First-principles data

| compound | symmetry | case | functional | remark | result | measured |
|---|---|---|---|---|---|---|
| GeTe | - | ultrathin sheet, in-plane strain: -1%, biaxial | WC | - | VBM depth below vacuum 3.95 eV | - |
| Ga4Al2P3Sb3 | Pm, no. 6 | - | PET-OMat-S (machine-learned potential) | - | compression modulus 57 GPa | - |
| Fe3CoNi2 | C2/m, no. 12 | under uniaxial strain of -1% in the [001] direction | DFT-PBEsol | - | total magnetic moment per atom 1.78 μ_B/atom | - |
| KCuO | P63/mmc | - | DFT-PBEsol | - | lattice parameter along the a axis 3.478 Å; lattice parameter c 8.755 Å; mass density 4.295 g/cm^3; mean nearest-neighbour distance 2.329 Å | KCuO (KAgO type, I-4m2): density 3.27 g/cm³ (directly measured density) |
| NbWMo3 | Fmm2, no. 42 | (001)-plane biaxial strain: -1% | DFT-PBEsol | - | D(E) averaged from about 0.2 eV below to about 0.2 eV above EF 0.500 states/eV per atom; ⟨σ∥⟩ (tension positive) -4.599 GPa | - |
| chloromagnesite (MgCl2) | - | (0001)-plane biaxial strain: +3% | PBEsol+D3(BJ) | - | strain energy 8.595 meV/atom; ⟨σ∥⟩ (tension positive) 2.367 GPa | - |
| ordered WS1.5Te0.5 | Imm2, no. 44 | (010)-plane biaxial strain: +1.2% | PBE+D3(BJ) | - | longest W bond length in the first coordination shell 2.721 Å; lattice strain Δd/d0 of the (010) planes -0.430 % | - |
| ScYN2 | P4/mmm, no. 123 | constrained to the ScInN2 lattice | HSEsol | doubtful: the step to a band edge, which was taken from another method's bands, may not hold here | theoretical E_gap 0.78 eV | - |
| LiHP2O6 | R32, no. 155 | - | PBE+D3(BJ) | - | ΔEf -1.56 eV atom⁻¹ | - |
| Mg3Zn2O5 | I4/mmm | at 20 GPa | DFT-PBE | - | average electron effective mass 0.35 m_0 | - |
| WSn2 | P6222, no. 180 | - | AM05 | - | ΔEf 0.42 eV atom⁻¹ | - |
| ordered GaSe0.5S0.5 | R3m, no. 160 | at a pressure of 1.5 GPa | DFT (LDA) | - | theoretical E_gap 0.90 eV | - |
| Zr2Ta5C7 | C2/m, no. 12 | - | DFT-r2SCAN | doubtful: it includes the strain energy of another functional's geometry | ΔEf -0.85 eV atom⁻¹ | - |
| Ba2GdInSe5 | Cmc21, no. 36 | - | PBE+U | - | lattice parameter along the a axis 4.324 Å; cell parameter along the b axis 19.21 Å; lattice parameter c 13.45 Å | a = 4.269, b = 18.79, c = 13.269 Å (153 K, diffraction, on the paper's own axes) |
| InBSb2 | P3m1, no. 156 | at a pressure of 4.5 GPa | DFT-PBE | - | D(E) averaged from about 0.2 eV below to about 0.2 eV above EF 0.290 states/eV per atom; ⟨vF⟩ 5.431 10⁵ m/s | - |
| Zn7S4Se3 | R3m, no. 160 | (0001)-plane biaxial strain: -0.75% | Stillinger-Weber (force field) | - | average volume per atom 21.0 Å3/atom | - |
| Cu2TaNbO6 | R3, no. 146 | at a pressure of 6 GPa | DFT-PBE | - | average electron effective mass 0.57 m_0 | - |
| AgGa4 | P-6m2, no. 187 | - | DFT-r2SCAN | doubtful: it includes the strain energy of another functional's geometry | ΔEf 0.10 eV atom⁻¹ | - |
| Sn4SSe3 | P4/mmm | - | DFT-PBEsol | - | average volume per atom 25.5 Å3/atom | - |
| AuCuO4F2 | - | ultrathin sheet | DFT-PBE | - | average electron effective mass 3.33 m_0 | - |
| Sn3Ge2SiN8 | Pm, no. 6 | (001)-plane biaxial strain: +1% | DFT-r2SCAN | - | theoretical minimum vertical band gap 1.421 eV | - |
| ordered AlP0.5As0.5 | P213, no. 198 | - | DFT-PBE | - | ΔEf -0.39 eV atom⁻¹ | - |
| B33 CuZr | - | (100)-plane biaxial strain: -1.5% | PET-OMat-S (machine-learned potential) | - | strain energy 3.507 meV/atom; ⟨σ∥⟩ (tension positive) -1.865 GPa | - |
| Hf3ZrO8 | P4/mmm | - | DFT-PBEsol | doubtful | average electron effective mass 0.88 m_0 | - |